crystal	symmetry	case	theory	result	experiment
Nb4Be2C5	P-3m1	-	DFT (r2SCAN)	magnetic moment per atom 0.0 Bohr magnetons per atom	-
MgTi4B4N3	P-3m1	-	DFT (r2SCAN)	formation energy per atom -1.3 eV atom⁻¹	-
Ti2GeN	P6_3/mmc	(10-12) surface plane	DFT (r2SCAN)	γ_surf 1.8 J m⁻²	-
Pb3MoO6	Cmc21	-	hybrid DFT (HSE06)	calculated minimum direct band gap 3.80 eV; crystal density 7.02 g/cm^3; formation energy with respect to competing phases 32 meV/atom	-
NaYCd2Te2Se2	R-3m	-	r2SCAN+rVV10	crystal density 5.15 g/cm^3; E_coh 3.50 eV atom⁻¹	-
Bi2CdTe4	R-3m	-	r2SCAN+rVV10	bulk modulus B 33 GPa	-
Ba3Ca4Ru	C2/m	-	DFT (r2SCAN)	spin polarization of the current (negative for minority spin) 0.00 %; lowest Drude plasma frequency in any crystal direction 0.90 eV; maximum plasma frequency over all directions 1.62 eV; ρλ 61.2 10⁻¹⁶ Ω m²; minimum ρλ over the transport axes 42.9 10⁻¹⁶ Ω m²; ρ_0λ along the worst transport axis 117.7 10⁻¹⁶ Ω m²	-
FeMoO3	R32	-	r2SCAN+U	crystal density 5.99 g/cm^3; formation energy with respect to competing phases 17 meV/atom	-
Rb2KBi3O9	P4/mmm	(001) surface	DFT (r2SCAN)	γ_surf 0.7 J m⁻²	-
Ba3MgCd5As6	I-4m2	-	HSEsol	formation energy per atom -0.8 eV atom⁻¹	-
CrZn7	Fm-3m	-	DFT (r2SCAN)	volume 14 Å3/atom	-
SrSnS2	Pm	-	r2SCAN+rVV10	formation energy per atom -1.5 eV atom⁻¹	-
YZn2Ga	Cmcm	-	DFT (r2SCAN)	formation energy per atom -0.5 eV atom⁻¹	-
Sn2OIF	P2_1/m	-	DFT (r2SCAN)	bulk modulus B 20 GPa	-
K2Li2SrBi2	R-3m	(0001) surface plane	r2SCAN+rVV10	E_vac − E_VBM 1.6 eV	-
Rb2TlP7	Cc	(22-1) surface	r2SCAN+rVV10	γ_surf 0.2 J m⁻²	-
carborundum	P-3m1	-	hybrid DFT (HSE06)	magnetic moment per atom 0.0 Bohr magnetons per atom	-
HoNiC2	Amm2	-	DFT (r2SCAN)	phonon-limited resistivity along the most conductive direction at 300 K 40.07 μΩ cm; resistivity anisotropy ρ_max/ρ_min 3.81; electrical resistivity due to phonon scattering at 77 K, calculated with Ziman's formula and the r2SCAN functional 11.52 μΩ cm; r2SCAN phonon-limited TCR at 300 K 0.390 % per K; Drude relaxation time at 300 K (r2SCAN) 6.3 fs; ħω_p (r²SCAN) 3.27 eV	-
KTaSb2O6	Pa-3	-	Meep, on r2SCAN with the gap of HSE06	extinction ratio of the wire-grid polarizer at 193 nm 37.4 dB; wire-grid pass-axis transmission (193 nm) 28 %	-
BaAg2SiS4	I-42m	-	hybrid DFT (HSE06)	calculated bandgap energy 2.0 eV	band gap 2.32 eV (powder, diffuse reflectance)
TaW2GeSi5	P4/nmm	-	DFT (r2SCAN)	crystal density 10.03 g/cm^3; formation energy with respect to competing phases 53 meV/atom; E_coh 5.96 eV atom⁻¹; electronic density of states at the Fermi level N(E_F) 0.16 per eV per atom	-
Ba3La2ZnPb3	P6_3/mcm	-	DFT (r2SCAN)	magnetic moment per atom 0.0 Bohr magnetons per atom	-
rock-salt thallium monobromide	-	-	DFT (r2SCAN)	calculated bandgap energy 2.5 eV	TlBr (CsCl type, Pm-3m): band gap 2.68 eV
LuZrHgTl5	P4/mmm	(113) surface plane	DFT (r2SCAN)	γ_surf 0.6 J m⁻²	-